Computed values

- GeReO$_{4}$ in C2/m: HSE calculated least direct gap 2.49 eV
- La2MgGeO6 in Cc: HSE calculated least direct gap 5.37 eV
- ThCN in C2/m: HSE calculated least direct gap 2.91 eV
- Li$_{2}$Si$_{2}$O$_{5}$·10H$_{2}$O in C2: HSE calculated least direct gap 6.95 eV
- Pb2PoS in R-3m: HSE calculated least direct gap 0.73 eV
- SbAs$_{3}$Te$_{6}$ in P2$_{1}$/m: HSE calculated least direct gap 0.77 eV
- Cu2HgSiTe2S2 in C2: HSE calculated least direct gap 1.01 eV, calculated band gap with spin-orbit coupling 0.95 eV
- Gd$_{2}$SnO$_{5}$ in P2$_{1}$/c: r²SCAN+rVV10 calculated least direct gap 3.36 eV
- lanthanum tantalum oxynitride in I2$_{1}$2$_{1}$2$_{1}$: HSE calculated least direct gap 2.05 eV [measured: LaTaON2 (alloy, Imma): band gap = 2.0 eV (optical measurement)]
- PtAlNbO$_{6}$ in P2$_{1}$: r²SCAN calculated least direct gap 1.59 eV
- CoSnF7 in P-1: r²SCAN+U+rVV10 calculated least direct gap 2.81 eV
- Mg$_{2}$Al$_{4}$ZrSiN$_{8}$ in P1: r²SCANh calculated least direct gap 4.68 eV, calculated band gap with spin-orbit coupling 4.43 eV, density 3.60 g/cm³, energy above competing phases 80 meV/atom